Simulation summary

Formula	Space group	System	Theory	Remark	Result	measured
NbW2Mo9	Immm	-0.75% biaxial strain parallel to (010)	r2SCAN+SOC	-	average volume per atom 15.7 Å³ per atom	-
SrMgAu2In2	P-3m1	-	PBEsol	-	formation energy per atom -0.53 eV/atom	-
Ga3AlN2P2	R3m	-	HSE06	-	calculated bandgap 0.00 eV	-
InBN2	P-4m2	-	r²SCAN	-	electron effective mass m* 0.18 m₀	-
LiCdN	R3m	-	PET-OMat-S (machine-learned potential)	without LO-TO splitting	maximum zone-center phonon frequency (no LO-TO splitting) 1826 1/cm	-
LiNi2AsP	Cmcm	-	SOGGA11	-	average volume per atom 14.4 Å³ per atom	-
CaClI	C2/m	+3% uniaxial strain along [001], other dimensions held	PBEsol+D3	-	elastic strain energy 3.182 meV atom⁻¹; uniaxial tensile stress (negative in compression) 1.028 GPa	-
NaLiZrSe3	C2/m	-0.8% biaxial strain parallel to (001)	r²SCAN	-	lowest zone-center optical phonon frequency (negative if imaginary) 65.89 1/cm	-
Rb2AuI	R-3m	-	PBEsol	-	static dielectric constant ε0 5.9	-
Fe4Al3GaGe4	I4mm	-	r²SCAN	-	formation energy per atom -0.04 eV/atom	-
Sn2PbSi5	Cm	-	HISS	-	calculated bandgap 0.68 eV	-
calcium stannate	R-3	-	LDA	-	average volume per atom 13.0 Å³ per atom	volume = 13.29 Å³/atom (diffraction)
InAl2Sb3	I-4m2	-	MACE-MPA-0 (machine-learned potential)	-	lowest zone-center optical phonon frequency (negative if imaginary) 51.51 1/cm	-
MnNi2Pt9	P-3m1	-	HSE06	-	calculated bandgap 0.00 eV	-
CaCu2SiO4	I-42m	-	r²SCAN	doubtful: two programs disagree under PBEsol	cell length c 7.300 Å	-
Ti2VC	P63/mmc	-	r²SCAN	-	N(E) within ~0.2 eV of EF 1.007 states/eV per atom	-